{"formula": "Al2CuIr", "sg": "#123", "xc": "LDA", "volume per atom [Å³ per atom]": 13}
{"formula": "CdI2-type SnSe2", "xc": "PBEsol+D3(BJ)", "volume per atom [Å³ per atom]": 24, "expt.": "volume = 25.73 Å³/atom (diffraction)"}
{"formula": "TiCoAg2Al2", "sg": "Amm2", "xc": "PBEsol", "remark": "doubtful: it includes the strain energy of another functional's geometry", "formation energy from the elements [eV atom⁻¹]": -0.1}
{"formula": "NbTa2K3O9", "sg": "#164", "xc": "PBE", "a-axis length [Å]": 5.696, "c [Å]": 6.976, "density [g/cm^3]": 6.066, "average nearest-neighbor distance [Å]": 2.180}
{"formula": "MnRb3CsO4", "sg": "#2", "xc": "PBE+U", "formation energy from the elements [eV atom⁻¹]": -1.6}
{"formula": "ordered CeSn0.5Si0.5O4", "sg": "#119", "xc": "SevenNet-0 (machine-learned potential)", "lowest optical-branch frequency at the BZ center (negative for an imaginary mode) [cm^-1]": 77.26}
{"formula": "Cu6CrZr", "sg": "#25", "xc": "PBE", "volume per atom [Å³ per atom]": 14}
{"formula": "Lu4In4AlGaN10", "sg": "Pm", "xc": "HSEsol", "theoretical Eg [eV]": 2.5}
{"formula": "Pd2GdC2", "sg": "#70", "xc": "PBE+U", "a-axis length [Å]": 6.940, "lattice parameter b [Å]": 9.083, "c [Å]": 9.251}
{"formula": "NbTaO5", "sg": "#6", "case": "+2.4% biaxial strain in the (001) plane", "xc": "GW (G₀W₀@PBE)", "theoretical Eg [eV]": 2.5}
{"formula": "pyrite-type RuS2", "sg": "Pa-3", "xc": "PET-MAD-S 1.6 (machine-learned potential)", "bulk modulus B0 [GPa]": 166}
{"formula": "HfWSiPd", "sg": "#47", "xc": "PET-OMAD-S (machine-learned potential)", "volume per atom [Å³ per atom]": 16}
{"formula": "PtPbSe4", "case": "two-dimensional crystal, on the lattice of SnPtSe4", "xc": "r2SCAN", "ionisation energy [eV]": 5.5}
{"formula": "TaWS4", "sg": "#187", "case": "on the lattice of WReS4", "xc": "rev-vdW-DF2", "density of states N(E) averaged over approximately EF ± 0.2 eV [states/eV per atom]": 0.389}
{"formula": "ZrSSe", "case": "two-dimensional crystal, +3% biaxial strain in its plane", "xc": "GFN1-xTB (tight binding)", "conduction-band effective mass [mₑ]": 1.27}
{"formula": "BaNi4PbSi2", "sg": "P-6m2", "case": "on the lattice of CaNi4PbSi2", "xc": "PBE", "density of states N(E) averaged over approximately EF ± 0.2 eV [states/eV per atom]": 0.613}
{"formula": "GaS", "sg": "#160", "xc": "PBE+D3(BJ)", "hole conductivity effective mass (directional harmonic mean) [mₑ]": 0.398}
{"formula": "CuCdF3", "sg": "#10", "xc": "PBE", "volume per atom [Å³ per atom]": 17}
{"formula": "ordered Hf0.5Zr0.5N", "sg": "#187", "xc": "PBEsol", "a-axis length [Å]": 3.143, "c [Å]": 5.414, "density [g/cm^3]": 10.67, "average nearest-neighbor distance [Å]": 2.258}
{"formula": "PbSnO2S", "sg": "I4mm", "xc": "PBEsol", "formation energy from the elements [eV atom⁻¹]": -0.9}
{"formula": "tetragonal WSi2", "case": "-0.75% uniaxial strain along [100]", "xc": "PBE", "theoretical Eg [eV]": 0.0, "expt.": "WSi2 (hexagonal, P6222): band gap = 0.4 eV (film, resistivity vs temperature)"}
{"formula": "Ga4TeSe2S", "sg": "R3m", "xc": "PET-MAD-S 1.6+D3(BJ) (machine-learned potential)", "bulk modulus B0 [GPa]": 31}
{"formula": "TiPdSi2", "sg": "Pmc21", "xc": "PBEsol", "longest Pd bond length in the first coordination shell [Å]": 2.768}
{"formula": "Cd2SSe", "sg": "Cm", "case": "Cm order with 56% unlike pairs", "xc": "revPBE", "remark": "doubtful: it includes the strain energy of another functional's geometry", "formation energy from the elements [eV atom⁻¹]": -0.6}